Computed values

Formula  Symmetry  System  Functional  Remark  Result  experimental value
Ba3Cd2As4  C2/m  +1% biaxial strain in the (100) plane, other dimensions held  CHGNet 0.3.0+D3(BJ) (machine-learned potential)  -  elastic strain energy 1.199 meV atom⁻¹; mean biaxial stress (tension positive) 0.638 GPa  -
TiMoC2  Pmm2  -  DFT (PBE)  doubtful: it includes the strain energy of another functional's geometry  formation enthalpy -0.13 eV atom⁻¹  -
Cr3PbMn4O12  Im-3  -  PBE+U  -  length of lattice vector a 7.554 Å  -
Mn15Co  Pm-3m  -  DFT (PBEsol)  -  formation enthalpy 0.11 eV atom⁻¹  -
Ni5CuFe2  Pmmm  +1% equibiaxial strain in (001)  DFT (r2SCAN)  -  density of states within about 0.2 eV of the Fermi energy 0.549 states/eV per atom; spin polarisation of the electronic states near the Fermi level -49.86 %; largest atomic spin magnetic moment 3.233 μB  -
GaN  P63/mmc  -  rev-vdW-DF2  -  mass per unit volume 4.397 g/cc; mean nearest-neighbor separation 1.849 Å; length of lattice vector a 3.203 Å; c lattice constant 7.117 Å; mean bond length between the Ga site and its 3 nearest neighbours 1.849 Å  GaN (P63mc): density 6.095 g/cm³
WCrSe4  P-6m2  -  DFT-LDA  -  hole eff. mass (directional harmonic avg.) 1.398 m_0  -
InAu2  I4/mmm  -  MACE-MPA-0 (machine-learned potential)  -  modulus of rigidity (Hill average) 16.01 GPa; Young's modulus E in the Hill approximation 45.38 GPa; elastic stiffness c11 92.92 GPa; elastic stiffness c12 76.20 GPa; elastic stiffness c13 85.60 GPa; elastic stiffness c33 207.9 GPa  -
PtPdS2  Pmm2  -  MACE-MPA-0 (machine-learned potential)  -  modulus of rigidity (Hill average) 25.64 GPa; Young's modulus E in the Hill approximation 71.27 GPa; VRH Poisson's ratio 0.390; polycrystalline longitudinal sound velocity 4.236 km s⁻¹; transverse sound velocity vt of the polycrystalline aggregate 1.801 km s⁻¹; Debye temperature ΘD from the average sound velocity 226.4 K  -
ZrMoN2  P4/mmm  -  AM05  -  computed Eg 0.00 eV  -
Sn2CdCaLi4  R-3m  -  SevenNet-0 (machine-learned potential)  -  minimum optical phonon frequency ω_min at the Γ point (imaginary modes negative) -31.51 1/cm  -
Au2Ge  Fd-3m  -  DFT (PBEsol)  -  formation enthalpy 0.22 eV atom⁻¹  -
Nb2TaK3O9  Cmmm  +0.5% [010] uniaxial strain  DFT (PBEsol)  -  elastic strain energy 0.229 meV atom⁻¹; uniaxial stress (tension positive) 1.370 GPa  -
Zr2SnSiO8  I-4m2  +2% biaxial strain in the (001) plane  CHGNet 0.3.0+D3(BJ) (machine-learned potential)  -  elastic strain energy 8.357 meV atom⁻¹; mean biaxial stress (tension positive) 5.218 GPa  -
Zr2Hf2CN2  R3m  +1.5% equibiaxial strain in (0001)  DFT (PBE)  -  volume per atom 14.2 Å3/atom  -
Nb2HfO6  C222  -  MACE-MPA-0 (machine-learned potential)  without LO-TO splitting  highest-frequency Γ mode without LO–TO splitting 659 1/cm  -
SiO2  Ima2  -3.6% equibiaxial strain in (001)  DFT (PBEsol)  -  distance from O to its farthest first-shell neighbor 1.626 Å; strain perpendicular to the (001) plane -0.167 %  -
ordered AlTe0.25Se0.25S0.5  P3m1  constrained to the Ga4TeSeS2 lattice  PBE+D3  -  computed direct band gap 1.278 eV  -
MoSeTe  P-6m2  -4.5% equibiaxial strain in (0001)  GLLB-SC  -  computed Eg 0.15 eV  -
BN  P-6m2  +4.5% biaxial strain in the (0001) plane  r2SCAN+rVV10  -  minimum optical phonon frequency ω_min at the Γ point (imaginary modes negative) 63.54 1/cm  -
hexagonal CdSe  -  -  DFT (PBE)  -  volume per atom 29.8 Å3/atom  volume 28.05 Å³/atom (diffraction)
fcc Al  -  -  DFT (PBEsol)  -  elastic stiffness c44 39.91 GPa  C44 28.2 GPa (fcc, single crystal)
SnSi2C3  Cmc2_1  -  DFT (PBE)  -  hole eff. mass (directional harmonic avg.) 0.652 m_0  -
Ag5Sr  P6/mmm  -  DFT (PBE)  doubtful: it includes the strain energy of another functional's geometry  formation enthalpy -0.17 eV atom⁻¹  -
WHfO5  Pm  5 GPa  hybrid DFT (HSE06)  -  computed direct band gap 2.831 eV  -
δ-TaN  Fm-3m  -  LAK  without LO-TO splitting  highest-frequency Γ mode without LO–TO splitting 378 1/cm  -
Zn2MnS3  I-4m2  -  hybrid DFT (HSE06)  -  largest atomic spin magnetic moment 4.136 μB  -
cubic BaTiO3  Pm-3m  at 6 GPa  PET-MAD-S 1.6 (machine-learned potential)  -  volume per atom 12.3 Å3/atom  BaTiO3 (Pm-3m) at ambient pressure: volume 12.86 Å³/atom (diffraction)
ordered Sn0.5Si0.5O2  Cmmm  +3.6% shear deformation between [100] and [001]  DFT (PBE)  without LO-TO splitting  highest-frequency Γ mode without LO–TO splitting 804 1/cm  -
monoclinic ZrO2  -  +1.5% equibiaxial strain in (001)  DFT (PBE)  doubtful  me* 1.66 m_0  -
ordered CdS0.6Se0.4  R3m  4 GPa  DFT (PBEsol)  -  computed Eg 0.72 eV  -
ordered CdS0.5Se0.5  P3m1  -  DFT (PBE)  -  volume per atom 27.9 Å3/atom  -